DFT-PBEsol gives an orthorhombic cobalt monophosphide(100) slab (thickness t = 5.0 Å) a mean density of states in a window of roughly ±0.2 eV centred on E$_F$ of 0.835 states/eV per atom.
optB86b-vdW gives a chlorine atom occupying a sulfur lattice site (next to 3 Ta) in S$_4$TaW in No. 187 (substitution level 1/16) (remark: doubtful: it includes the strain energy of another functional's geometry) a substitution energy E$_{sub}$ of -0.7 eV.
DFT-PBEsol gives Si substituting for As (next to 3 Ga and 1 In) in In3Ga2As2Sb3 in Cm (1 in 6) a substitution energy E$_{sub}$ of 0.9 eV.
DFT-PBE predicts that the (100) surface of NaTaO3 in Cmcm (3.6 Å film) has an E$_{surf}$ of 0.4 J m-2.
PBE0@PBE gives a CdS$_2$Zn(11-20) slab in No. 156 (thickness t = 5.9 Å) an ionization potential (IP) of 7.2 eV.
DFT (LDA) gives Bi$_2$SeTe$_2$ in No. 166 a calculated energy of the lowest unoccupied state relative to the highest occupied state of 0.020 eV.
DFT-PBE gives a t-tellurium(0001) slab (thickness t = 9.9 Å) a vacuum work function of 4.5 eV. In the lab, Te (hexagonal, P3121) shows a work function of 4.95 eV.
PET-OMAD-S (machine-learned potential) gives delafossite CuRhO2 in R-3m an average volume per atom of 12 Å³/atom. Experiment gives it a volume of 11.71 Å³/atom (diffraction).
DFT-PBEsol gives Al$_3$HfNi$_3$Zr$_2$ in No. 38 a mean density of states in a window of roughly ±0.4 eV centred on E$_F$ of 0.542 states/eV per atom and a mixing energy relative to ZrNiAl and HfNiAl in the P-62m structure of 0.256 meV per atom.
DFT-PBEsol gives Pb substituting for Ga in InGaAs2 in P3m1 (1 in 9) (remark: doubtful) a cell spin magnetic moment of 0.265 μB and a maximum site-projected spin moment of 0.022 μB.
DFT-PBE predicts that InN$_3$ScY in No. 44 has an a-axis length of 3.343 Å, a lattice constant b of 4.745 Å, a cell length c of 9.933 Å, a mass per unit volume of 6.128 g/cm³, an avg. NN distance r$_{NN}$ of 2.308 Å and a minimum distance between any two atoms of 2.264 Å.
PET-MAD-S 1.6 (machine-learned potential) predicts that BaCaCl$_2$F$_2$ in No. 74 has an average volume per atom of 21 Å³/atom.
HSE06@PBE gives a sheet of MoSSe in Pnma (4 layers) a calculated E$_g$^dir of 1.855 eV.
DFT (LDA) gives a HfSe$_4$Ti(110) slab in No. 141 (thickness t = 12.5 Å) (remark: doubtful: it includes the strain energy of another functional's geometry) an E$_{surf}$ of 0.3 J m-2.
DFT-PBE gives a CoCu(11-20) slab in No. 187 (thickness t = 7.4 Å) (remark: doubtful: it includes the strain energy of another functional's geometry) an E$_{surf}$ of 2.4 J m-2.
r2SCAN+D3(BJ) predicts that Ga$_2$SSe in No. 160 has a calculated E$_g$^dir of 1.465 eV.
PBE+D3(BJ) gives a neutral vacant selenium site in NbS$_2$Se$_2$W in No. 187 (24 atoms per supercell, pure elements as reference) an energy of formation of 2.4 eV.
DFT-PBEsol predicts that CsK$_2$Na in No. 123 has a mass per unit volume of 1.407 g/cm³, an avg. NN distance r$_{NN}$ of 4.325 Å, an a-axis length of 5.029 Å, an average distance d$_{avg}$ from K to the 8 nearest atoms of 4.430 Å and an average distance d$_{avg}$ from Na to the 8 nearest atoms of 4.139 Å.
DFT (r2SCAN) predicts that an AsGa$_3$P$_2$(010) slab in No. 44 (thickness t = 17.5 Å) has an ionization potential (IP) of 5.3 eV.
DFT-PBE predicts that AgPdZn2 in P2/m (remark: doubtful: it includes the strain energy of another functional's geometry) has a mixing energy relative to AgZn and PdZn in the R-3m structure of -13.47 meV per atom.
DFT-PBE predicts that an isolated sheet of S$_3$SeSnTa in No. 6 (1L) (remark: doubtful: it includes the strain energy of another functional's geometry) has a formation enthalpy of -0.6 eV atom⁻¹.
DFT (LDA) gives a pyrite palladium diselenide(100) slab (thickness t = 12.4 Å) an E$_{surf}$ of 0.5 J m-2.
r2SCAN+SOC predicts that an AsMo$_2$P$_3$Ta$_2$(010) slab in No. 8 (thickness t = 8.3 Å) has a vacuum work function of 4.7 eV.
HSE06@PBE gives a zinc silicon nitride(11-20) slab in No. 160 (thickness t = 7.7 Å) an electron affinity χ of 4.0 eV.
PBEsol+D3 gives an isolated sheet of Ga$_2$SeTe in No. 160 (1L) an energy of cleavage of 0.3 J m-2.
PET-MAD-S 1.6 (machine-learned potential) predicts that Ge$_3$SiSn$_2$ in No. 156 has a minimum optical phonon frequency ω$_{min}$ at the Γ point (imaginary modes negative) of 47.21 1/cm.
HSE06@PBE gives a sheet of HfZrSe4 in P2/c (2 layers) an electron affinity χ of 4.7 eV.
DFT (r2SCAN) predicts that an Al$_2$As$_3$GaInSb(010) slab in No. 8 (thickness t = 6.2 Å) has an avg. NN distance r$_{NN}$ of 2.489 Å, a distance between the top and bottom atomic planes of the slab of 4.813 Å and a minimum distance between any two atoms of 2.418 Å.
DFT-PBEsol gives ZrO2 in Pca21 an average volume per atom of 11 Å³/atom. Experiment gives it a volume of 11.28 Å³/atom (diffraction).
MACE-MPA-0 (machine-learned potential) predicts that Cd substituting for In (site 2 of 3) in In3Ga2P3As2 in Cm (1 in 9) has a substitution energy E$_{sub}$ of 0.4 eV.
DFT-PBEsol predicts that a melilite-type La$_2$N$_4$O$_3$Si$_3$(100) slab (thickness t = 11.7 Å) has an avg. NN distance r$_{NN}$ of 1.775 Å, a distance between the top and bottom atomic planes of the slab of 10.30 Å and a minimum distance between any two atoms of 1.582 Å.
DFT-PBEsol predicts that a silicon atom occupying a boron lattice site in BBaF$_2$InO$_3$ in No. 190 (substitution level 1/6) has an a-axis length of 5.075 Å, a cell length c of 9.651 Å, an average distance from the impurity site to the 3 nearest atoms of 1.604 Å and a relative change in volume per atom of 2.533 %.